Ba5Dy8Zn4O21 (I4/m) by r2SCAN => elastic shear modulus 62.7 GPa, elastic modulus (E) 163 GPa, Poisson's ratio 0.30, mass density 7.97 g/cm^3, bulk modulus −V(∂P/∂V) 134 GPa, universal anisotropy index A^U 0.58
La2Ag3Au4 (Fmmm) by r2SCAN => average QTAIM charge of La 1.62 e, average QTAIM charge of Ag -0.17 e, average QTAIM charge of Au -0.68 e
ZrPdSb2 (P4/nmm) by r2SCAN => computed band gap Eg 0.00 eV
Y3AuSn3 (C2/m) by r2SCAN => heat of formation -0.83 eV atom⁻¹
K2P2O5F2 (C2/c) by r2SCAN => elastic constant C11 44.7 GPa, elastic constant C12 11.8 GPa, elastic constant C13 10.5 GPa, elastic constant C22 33.8 GPa, elastic constant C23 14.1 GPa, elastic constant C33 54.6 GPa
La2ZnO2 (I4/mmm) by HSE06 => computed band gap Eg 0.00 eV
CuNiCo4Se8 (F-43m) by r2SCAN => elastic constant C11 162 GPa, elastic constant C12 77.0 GPa, elastic constant C44 37.9 GPa
PtCuZn2 (I4/mmm) by r2SCAN => reflectance at a wavelength of 450 nm 44 %, reflectance at a wavelength of 550 nm 66 %, reflectance at a wavelength of 633 nm 75 %, reflectance at a wavelength of 650 nm 76 %
Y3BiO7 (Cmcm) by r2SCAN => 2p orbital population per O atom (occupied states) 5.0, normalized first moment of the occupied O 2p projected density of states about the VBM -2.10 eV
Ru2HfSi (P4/mmm) by r2SCAN => cell volume per atom 14.5 Å^3/atom
CoPt3Se8 (R-3m) by r²SCAN+rVV10 => elastic shear modulus 16.2 GPa, elastic modulus (E) 44.2 GPa, Poisson's ratio 0.36, mass density 8.29 g/cm^3, bulk modulus −V(∂P/∂V) 46.7 GPa, universal anisotropy index A^U 13
Hf5Co4Cu (P4/mmm) by r2SCAN => elastic shear modulus 76.6 GPa, elastic modulus (E) 196 GPa, Poisson's ratio 0.28, mass density 12.3 g/cm^3, bulk modulus −V(∂P/∂V) 147 GPa, universal anisotropy index A^U 0.02
FrK5Br6 (C2/m) by r²SCAN+rVV10 => principal component of the electric field gradient at the francium site 2.40 ×10²¹ V/m², Fr quadrupolar asymmetry parameter ηQ 0.15
lithium triniobate (LiNb3O8) (Cm) by r2SCAN => cell volume per atom 13.3 Å^3/atom; vs experimental value: LiNb3O8 (P21/c): volume 11.39 Å³/atom (diffraction)
TiSnTe6 (C2/m) by HSE06 => computed band gap Eg 0.65 eV
C26H24Cd2N6O14 (P-1) by r²SCAN+rVV10 => computed band gap Eg 2.27 eV
Ag4TeS (Imma) by r2SCAN => first-neighbor distance r(Ag–S) 2.68 Å, first-neighbor distance r(Ag–Te) 2.88 Å
LaNiAl5 (P4/mmm) by r2SCAN => real dielectric function ε1(633 nm) 7.3, absorptive part ε2 of the complex permittivity for 633 nm light 21
RhPd14Sn (Amm2) by r2SCAN => magnitude of the Rh spin magnetic moment with spin-orbit coupling 0.86 μ_B, total spin magnetic moment with spin-orbit coupling 4.16 μB per formula unit
Fe14RhIr (P4/mmm) by r2SCAN => computed band gap with SOC 0.00 eV
Sr3FeSn2O9 (P-3m1) by r²SCAN+U => mass density 6.07 g/cm^3
BaCeAgTe2Se (Cmcm) by r²SCAN+rVV10 => heat of formation -1.62 eV atom⁻¹
Ti5Sn3P (P6_3/mcm) by r2SCAN => CIE L* 74, a* 5, CIELAB b* (+ yellow, − blue) 1, chroma C* 5
Li3PdNp2S6 (C2/m) by r2SCAN => m*h,b 5.1 m₀, m*h (6° off [101]) 5.9 m₀, m*h (6° off [10−1]) 9.7 m₀
TiTa2Rh (P4mm) by r2SCAN => cell volume per atom 16.4 Å^3/atom
Sr2Hf3S8 (C2/m) by r²SCAN+rVV10 => electron effective mass 0.80 m₀
RbSrGe2 (Cmcm) by r2SCAN => distance between nearest germanium atoms 2.54 Å, first-neighbor distance r(Sr–Ge) 3.30 Å, first-neighbor distance r(Rb–Ge) 3.61 Å
ScMg2 (P6/mmm) by r2SCAN => plasma frequency 4.56 eV, rms electron group velocity at EF 4.67 ×10⁵ m/s, resistivity–mean free path product (ρλ) 12.4 ×10⁻¹⁶ Ω m², plasma frequency along the direction where it is lowest 4.34 eV, maximum plasma energy ħω_p 4.97 eV, product of resistivity and electron mean free path along the most favourable axis 10.2 ×10⁻¹⁶ Ω m²
Sc2Mn17C2 (C2/m) by r2SCAN => principal component of the electric field gradient at the scandium site 3.11 ×10²¹ V/m², Sc quadrupolar asymmetry parameter ηQ 0.81, Sc quadrupolar coupling magnitude 16.5 MHz, highest zero-field quadrupole resonance frequency of the Sc nuclei 3.30 MHz, principal component of the electric field gradient at the carbon site 1.21 ×10²¹ V/m², C quadrupolar asymmetry parameter ηQ 0.74
Mg4SnGe (P4/mmm) by HSE06 => computed direct gap Eg^dir 0.29 eV, computed band gap with SOC 0.17 eV, computed smallest same-k valence-to-conduction gap with SOC 0.17 eV
Rb3Rh2IrSe6 (C2/m) by r2SCAN => computed direct gap Eg^dir 1.25 eV, computed band gap with SOC 1.01 eV
Ba3RhIn (C2/m) by r2SCAN => real dielectric function ε1(633 nm) 0.96, absorptive part ε2 of the complex permittivity for 633 nm light 14